Computed values

DFT-PBEsol gives ordered Sn₀.₂₅Si₀.₇₅ (P3̄m1) (remark: without LO-TO splitting) a top optical phonon of 466 cm-1.

DFT-r2SCAN predicts that Sr₂LaFeO₆ (Fm3̄m) (remark: not the ground state; without LO-TO splitting) has a top optical phonon of 759 cm-1.

GFN1-xTB (tight binding) predicts that Si4GeSn3 (Pmm2) (at 0.5 GPa) (remark: without LO-TO splitting) has a top optical phonon of 482 cm-1.

rev-vdW-DF2 predicts that cubic CaZrF₆ (Fm3̄m) (remark: without LO-TO splitting) has a top optical phonon of 618 cm-1. Measurements on it find a highest zone-centre phonon of 637 cm⁻¹ (powder, 295 K, micro-Raman).

DFT-HSE06 gives Ca2Au3Ga (Pmm2) (remark: without LO-TO splitting) a top optical phonon of 208 cm-1.

DFT-r2SCAN predicts that RbK₂P (Fm3̄m) (remark: without LO-TO splitting) has a top optical phonon of 138 cm-1.

DFT-r2SCAN predicts that WGe₅C₆ (C222) (remark: without LO-TO splitting) has a top optical phonon of 770 cm-1.

MACE-MPA-0 (machine-learned potential) gives Ca₃Ag₂Al (P4/mmm) (remark: without LO-TO splitting) a top optical phonon of 198 cm-1.

SevenNet-0 (machine-learned potential) gives SrHOBr (P63mc) (remark: without LO-TO splitting) a top optical phonon of 3642 cm-1.

DFT-PBEsol gives SrMgAuAg (R3m) (remark: without LO-TO splitting) a top optical phonon of 263 cm-1.

PET-OMAD-S (machine-learned potential) gives WAlO4 (P21/c) (remark: without LO-TO splitting) a top optical phonon of 803 cm-1.

DFT-HSE06 predicts that Sc3Pb2 (R-3m) (remark: without LO-TO splitting) has a top optical phonon of 272 cm-1.

rVV10 predicts that VF₂Cl₂ (P2/c) (under 1.5 GPa) (remark: without LO-TO splitting) has a top optical phonon of 588 cm-1.

DFT-r2SCAN predicts that SnGe6Si (I-4) (+3% biaxial strain in the (001) plane, other dimensions held) (remark: without LO-TO splitting) has a top optical phonon of 345 cm-1.

DFT-HSE06 gives Ba2Cd3Ge (R-3m) (remark: without LO-TO splitting) a top optical phonon of 138 cm-1.

DFT-r2SCAN gives Cd₂Be₂SSe₃ (Amm2) (remark: without LO-TO splitting) a top optical phonon of 500 cm-1.